First-principles data

formula & symmetry & case & theory & remark & result & experimental value \\
\hline
Ag1 Bi2 Pb1 Te4 & #10 & at 2 GPa & DFT (PBEsol) & - & volume 29.5 Å^3/atom & - \\
Fe3 V1 & #139 & - & DFT-LDA & doubtful & average DOS within approximately ±0.2 eV of the Fermi level 0.961 states/eV per atom; avg. Fermi velocity v$_F$ 3.166 10⁵ m/s; DOS spin polarization near E$_F$ -43.20 %; maximum spin magnetic moment on a single atom 2.134 μB & - \\
S1 Zn1 & #156 & -0.8% biaxial strain in the (11-20) plane & DFT (PBEsol) & - & orientationally averaged effective hole mass (harmonic average) 0.394 m₀; strain energy 1.315 meV atom⁻¹; ⟨σ$_∥$⟩ (tension positive) -1.161 GPa & unstrained S1 Zn1 (phase not stated): hole mass 0.58 m_e \\
Al4 Pt2 Ru1 & #160 & on the lattice of Ni2RuAl4 & r2SCAN meta-GGA & doubtful: the average over energy may be far from the value at the Fermi level itself, and can even change the other way & average DOS within approximately ±0.2 eV of the Fermi level 0.510 states/eV per atom & - \\
Co4 Nb1 Ti5 & #123 & at 9 GPa & DFT-LDA & - & calculated electronic band gap 0.00 eV & - \\
C32H30O8S2 & P-1 & - & v2-sregTM & doubtful: the result may have an error that comes from the set-up or the analysis & CBM effective mass 4.19 m₀ & - \\
Mg2Cd5STe6 & Cm & +1% uniaxial strain along [010] & r2SCAN meta-GGA & - & d$_{max}$ from Cd to its first coordination shell 2.853 Å; mean lateral strain ε$_{lat}$ -0.344 % & - \\
Al4 Ni1 & #87 & -1.2% biaxial strain in the (001) plane & EAM (force field) & - & volume 14.1 Å^3/atom & - \\
Mn3Si & Pm-3n & - & HISS & doubtful & softest optical mode frequency at q = 0 (negative if unstable) 72.76 cm-1 & - \\
Nb1 S1 & #187 & -1% biaxial strain in the (10-10) plane & r2SCAN+rVV10+SOC & - & volume 15.3 Å^3/atom & unstrained Nb1 S1 (P-6m2): volume 15.55 Å³/atom (diffraction) \\
Ba2 Bi1 O6 Sb1 & #148 & +1% biaxial strain in the (0001) plane, other dimensions held & r2SCAN meta-GGA & - & E$_{onset}$ (α = 10 μm⁻¹) 3.221 eV; reflectivity at 589 nm 16.27 %; index of refraction at 589 nm 2.352; extinction coefficient k at 589 nm 0.000; index of refraction at 193 nm 2.132; extinction coefficient k at 193 nm 0.881 & - \\
Cs1 Hg2 Te4 Tl1 & #23 & - & PET-OMat-S (machine-learned potential) & without LO-TO splitting & highest phonon wavenumber at q = 0 (without LO–TO splitting) 187 cm-1 & - \\